[DFT-r2SCAN] KCdAs (P-6m2): average volume per atom = 30.4 Å^3/atom
[DFT-r2SCAN] Zr5SiSb3 (P63/mcm): average volume per atom = 21.0 Å^3/atom
[r2SCAN+rVV10] BiAuS2 (P21/m): average volume per atom = 28.2 Å^3/atom
[DFT-r2SCAN] orthorhombic CaTaO3 (Pnma): average volume per atom = 12.2 Å^3/atom
[r2SCAN+rVV10] trigonal CdThBr6 (P-31c): average volume per atom = 33.8 Å^3/atom
[r2SCAN+D4] rhombohedral PH3S (R3m): average volume per atom = 14.9 Å^3/atom
[DFT-r2SCAN] EuMg(CO3)2 (R-3c): average volume per atom = 11.4 Å^3/atom
[r2SCAN+rVV10] rhombohedral arsenic selenide (R-3m): average volume per atom = 23.1 Å^3/atom [lab value: As2Se3 (P21/c): volume = 25.62 Å³/atom (diffraction)]
[r2SCAN+rVV10] orthorhombic sodium perrhenate (Cmcm): average volume per atom = 15.6 Å^3/atom
[DFT-r2SCAN] tetragonal SrAl2Si2 (P4/nmm): average volume per atom = 20.9 Å^3/atom
[DFT-r2SCAN] Dy4MgSb5 (I4/m): average volume per atom = 29.3 Å^3/atom
[r2SCAN+rVV10] orthorhombic RaBa2Sb2 (Pnma): average volume per atom = 44.6 Å^3/atom
[DFT-r2SCAN] monoclinic cesium tetrafluoroarsenate(III) (P21): average volume per atom = 20.2 Å^3/atom [lab value: volume = 21.10 Å³/atom (diffraction)]
[DFT-HSE06] triclinic LuMgV2O6 (P1): average volume per atom = 10.6 Å^3/atom
[r2SCAN+rVV10] pyrochlore bismuth platinate: average volume per atom = 12.8 Å^3/atom [lab value: volume = 12.68 Å³/atom (diffraction)]
[DFT-r2SCAN] CaAu2Ga (Cmcm): average volume per atom = 20.0 Å^3/atom
[DFT-r2SCAN] trigonal Cs2NaInH6 (P-3m1): average volume per atom = 17.8 Å^3/atom
[r2SCAN+U+rVV10] monoclinic Co2CrCl6 (C2/m): average volume per atom = 21.4 Å^3/atom
[r2SCAN+U] monoclinic FeTiSiO5 (C2/c): average volume per atom = 11.4 Å^3/atom
[DFT-r2SCAN] hexagonal LiBa2Mg3 (P63/mmc): average volume per atom = 34.1 Å^3/atom
[DFT-r2SCAN] orthorhombic ThMnAl (Amm2): average volume per atom = 21.0 Å^3/atom
[DFT-r2SCAN] Na3Mn(CO3)As (P21): average volume per atom = 15.4 Å^3/atom
[DFT-r2SCAN] hexagonal ZrTiAl (P63/mmc): average volume per atom = 18.5 Å^3/atom
[DFT-r2SCAN] orthorhombic KMoF4 (Fdd2): average volume per atom = 14.9 Å^3/atom